- Rh3Sn in Pm-3m, spin-restricted: DFT-r2SCAN formation energy -0.24 eV per atom
- Sr2TeF2 in I4/mmm: an estimate of Ce³⁺'s light (r²SCAN+U ΔSCF and a learned potential's force constants, scaled to measurement) estimated Ce³⁺ 5d→4f emission energy 2.52 eV
- Ge7O32RuSr16 in P1: r²SCANh maximum local magnetic moment 0.98 μ_B, saturation magnetic polarisation J_s 0.03 T
- As3CaCu4 (113) in P4/mmm: DFT-r2SCAN vacuum work function 4.23 eV
- MgCdSn2P4 in I-4: r²SCAN+rVV10 compression modulus 66 GPa
- Mn2Te4Zn in Fd-3m: DFT-r2SCAN maximum local magnetic moment 4.13 μ_B, saturation magnetic polarisation J_s 0.49 T, absolute value of the spin polarization at E_F 99 %, energy change from FM to the most stable non-FM ordering 68 meV per magnetic atom
- Li4Mo3O8 (201) in C2: r²SCAN+U+rVV10 surface energy γ 0.98 J/m2
- GeNi2 in P63/mmc: DFT-r2SCAN area fraction of {0001} facets in the Wulff shape 5.6 %
- Au4CuMg3 (103) in P4/mmm: DFT-r2SCAN vacuum work function 4.18 eV
- Al2Au3Ga in P21/m: DFT-r2SCAN shear modulus μ 41 GPa, Young's modulus (Y) 110 GPa
- BaCuTe2 (110) in P4/nmm: DFT-r2SCAN vacuum work function 4.78 eV
- Nd3Zn4Si4 in Immm: revTPSS crystallographic density D_x 6.43 g cm⁻³, density of states at the Fermi level 0.27 per eV per atom
- C2Nb5 in C2/c: DFT-r2SCAN V/N 14.8 Å³ per atom
- CsH3Sr in Pm-3m: DFT-r2SCAN shear modulus μ 16 GPa, Young's modulus (Y) 37 GPa
- Cd15NiO16 in Im-3m: DFT-HSE06 crystallographic density D_x 8.12 g cm⁻³, energy above the convex hull of competing phases 21 meV per atom
- Nb2Si (332) in I4/mcm: DFT-r2SCAN surface energy γ 2.56 J/m2